Simulation summary

- tetragonal TiHfSr2O6 (#87): LDA volume per atom 12 A^3/atom
- PbAl2TiO6 (R32): GGA-PBE volume per atom 11 A^3/atom
- trigonal AlInCu2O4 (#164), fixed Cu2GaAlO4 cell: GW (G₀W₀@PBE) computed band gap E_g 2.0 eV
- orthorhombic NbLiSO (#25), uniaxial strain ∥ [100]: -2.4%, transverse dimensions constant: GGA-PBEsol DOS near E_F (about ±0.2 eV) 0.293 states/eV per atom, average electron speed at the Fermi level 2.811 10⁵ m/s
- MgSiN2 (P3m1): GGA-PBEsol volume per atom 11 A^3/atom
- trigonal Sn2CuAu (#164): revPBE+D3(BJ) lowest Γ-point phonon frequency excluding acoustic modes (imaginary reported as negative) 90.03 cm⁻¹
- trigonal lanthanum yttrium sulfide (#156): GW (G₀W₀@PBE) computed band gap E_g 3.3 eV; vs observed: LaYS3 (P21/m): band gap 2.0 eV (at an unstated temperature)
- Al2TaNbO8 (Cm), -0.75% biaxial strain in the (001) plane: WC volume per atom 12 A^3/atom
- monoclinic Mn2SrO4 (#15), +0.5% strain applied along the [100] axis: GGA-PBE (remark: doubtful) harmonic average of the effective mass of holes over crystal directions 2.324 m₀
- cubic Hg3ScC (#221): LDA volume per atom 19 A^3/atom
- cubic HgCsCl3, -1.5% strain applied along the [110] axis: GGA-PBE (remark: without LO-TO splitting) highest-frequency Γ mode without LO–TO splitting 199 cm⁻¹
- gallium oxychloride, 2D sheet: GGA-PBE mean in-plane stiffness (2D Young's modulus) 90.90 N/m